DFT results

B2 ReAl
functional: r2SCAN
V/N: 14.1 Å³/atom

rhombohedral Al6C3N2 (space group R-3m), uniaxial strain ε = -0.5% along [1-100]
functional: GAM
V/N: 11.2 Å³/atom
measured: unstrained Al6C3N2 (R-3m): volume 11.08 Å³/atom (diffraction)

tetragonal GeIn2Te4 (space group I-4)
functional: PET-MAD-S 1.6 (machine-learned potential)
V/N: 37.6 Å³/atom

orthorhombic InGa3P2Sb2 (space group Cmm2)
functional: r2SCAN
V/N: 25.7 Å³/atom

trigonal Al6Se5S (space group P3m1), pressurized to 1 GPa
functional: HSE06+D3
V/N: 23.7 Å³/atom

cubic SiH4 (monosilane) (space group I-43m), -0.8% (111) biaxial strain
functional: r2SCAN+rVV10
V/N: 12.6 Å³/atom

Cu2Sb-type manganese aluminum germanide, uniaxial strain ε = +0.5% along [100]
functional: HSE06
remark: doubtful
V/N: 16.6 Å³/atom
measured: unstrained MnAlGe (P4/nmm): volume 15.15 Å³/atom (diffraction)

orthorhombic PdCoNiSi6 (space group Imm2)
functional: PBEsol
V/N: 13.6 Å³/atom

tetragonal SrPd2SnP (space group I4mm), +1.2% (001) biaxial strain
functional: MACE-MPA-0 (machine-learned potential)
V/N: 21.3 Å³/atom

AuAgNi2In (space group R3m)
functional: r2SCAN
V/N: 15.7 Å³/atom

triclinic C24H16F4I2N2 (space group P-1), uniaxial strain ε = +1.2% along [010]
functional: PET-OMat-S+D3(BJ) (machine-learned potential)
V/N: 11.5 Å³/atom
measured: unstrained C24H16F4I2N2 (P-1): volume 11.66 Å³/atom (173 K, diffraction)

triclinic C34H30N4S2 (space group P-1)
functional: PET-OMat-S+D3(BJ) (machine-learned potential)
V/N: 9.6 Å³/atom
measured: volume 10.35 Å³/atom (293 K, diffraction)

GeSi13 (space group Cm), +0.8% uniaxial strain along [010]
functional: r2SCAN
V/N: 20.4 Å³/atom

cubic LaAg3O4 (space group Pm-3n)
functional: HSE12s
V/N: 14.2 Å³/atom

SnSSe (space group Pccm)
functional: r2SCAN+D3(BJ)
V/N: 31.1 Å³/atom

ScHf2Fe9 (space group R-3m)
functional: PBEsol
V/N: 12.9 Å³/atom

infinite-layer LaNiO2, pressurized to 5 GPa
functional: HSEsol
V/N: 12.4 Å³/atom

tetragonal Nb2Cu (space group I4/mcm)
functional: SevenNet-l3i5 (machine-learned potential)
V/N: 16.3 Å³/atom

elpasolite cesium sodium scandium chloride
functional: PBEsol
V/N: 28.3 Å³/atom

InAl5P2As4 (space group P3m1), at 2 GPa
functional: HSE06
V/N: 22.3 Å³/atom

monoclinic CoPtIr2Ge2Si6 (space group Pm), -2% (001) biaxial strain
functional: MACE-MPA-0 (machine-learned potential)
V/N: 15.5 Å³/atom

tetragonal V2CrIr9 (space group P4/mmm)
functional: PBEsol
V/N: 13.6 Å³/atom

LaYO3 (space group Imma), +2% biaxial strain in the (100) plane
functional: PBEsol
V/N: 15.5 Å³/atom

tetragonal Hf2Ir2Co2InSi (space group P-4m2)
functional: r2SCAN
V/N: 15.3 Å³/atom